First-principles data

With GGA-PBEsol, we obtain for BiIn₂LiS₂ (space group I4̄m2, #119) a volume of 26.6 A^3/atom.
Calculations on AuTi₃ (space group P4/mmm, #123) with r2SCAN meta-GGA yield an electronic DOS in a window of about ±0.2 eV centered on the Fermi energy of 0.969 states/eV per atom and a Fermi velocity averaged over the Fermi surface of 2.107 10⁵ m/s.
Calculations on AlNb (space group P2₁/m, #11) (constrained to the VAl lattice) with HSEsol yield an electronic DOS in a window of about ±0.2 eV centered on the Fermi energy of 0.380 states/eV per atom and a Fermi velocity averaged over the Fermi surface of 5.657 10⁵ m/s.
Calculations on Mo3WN2 (space group Pmm2) (-1% uniaxial strain along [001]) with r2SCAN+SOC yield an electronic DOS in a window of about ±0.2 eV centered on the Fermi energy of 0.353 states/eV per atom, a strain-induced change in total energy of 1.843 meV per atom and a stress along the uniaxial loading direction (positive for tension) of -4.986 GPa.
With AM05, we obtain for alpha-Ti (space group P63/mmc) (-1% uniaxial strain along [11-20]) a minimum optical phonon frequency ω_min at the Γ point (imaginary modes negative) of 125.7 cm-1.
Calculations on Zn₃MgTe₄ (space group Pmm2, #25) with r2SCAN meta-GGA yield a unit-cell parameter a of 4.376 Å, a length of lattice vector b of 8.782 Å, a c of 6.211 Å, a volumetric mass density of 5.085 g/cm3 and an average distance from each atom to its closest neighbor of 2.667 Å.
Calculations on Cu₃AgIr (space group Cm, #8) ((001) biaxial strain, ε = +3.6%) with GGA-PBEsol yield an electronic DOS in a window of about ±0.2 eV centered on the Fermi energy of 0.597 states/eV per atom, a strain-induced change in total energy of 35.79 meV per atom and a ⟨σ∥⟩ (tension positive) of 10.95 GPa.
Calculations on ilmenite-type NbLiO₃ (space group R3̄, #148) ((112̄0) biaxial strain, ε = +2%) with CHGNet 0.3.0 (machine-learned potential) yield a strain-induced change in total energy of 2.552 meV per atom and a ⟨σ∥⟩ (tension positive) of 1.741 GPa.
With SevenNet-0 (machine-learned potential), we obtain for Ti₂SnBa₃O₉ (space group P3̄m1, #164) a bulk elastic modulus of 155 GPa.
With GGA-PBEsol, we obtain for Zn₂Mg₂SO₃ (space group Cm, #8) (remark: doubtful) a static dielectric constant ε0 of 8.7.
Calculations on In4AlSb3P2 (space group Cm) (+1% biaxial strain in the (001) plane, other dimensions held) with GGA-PBEsol yield a strain-induced change in total energy of 2.070 meV per atom and a ⟨σ∥⟩ (tension positive) of 1.109 GPa.
With LAK, we obtain for Al (space group P6̄2m, #189) a volume of 16.2 A^3/atom. In the lab, Al (Fm-3m) shows a volume of 16.60 Å³/atom (diffraction).
Calculations on ZnNiAs (space group F4̄3m, #216) with GGA-PBEsol yield a bulk elastic modulus of 127 GPa.
With SCAN, we obtain for Cd₄MgTe₅ (space group I4̄m2, #119) ((001) biaxial strain, ε = -3%) a calculated bandgap energy of 1.22 eV.
Calculations on GaTaSe4 (space group P2/c) with HSE06 hybrid DFT (remark: without LO-TO splitting) yield a highest-frequency Γ mode without LO–TO splitting of 281 cm-1.
With rev-vdW-DF2, we obtain for TaVSn2 (space group Imm2) (remark: doubtful: it includes the strain energy of another functional's geometry) a formation energy of 0.02 eV atom⁻¹.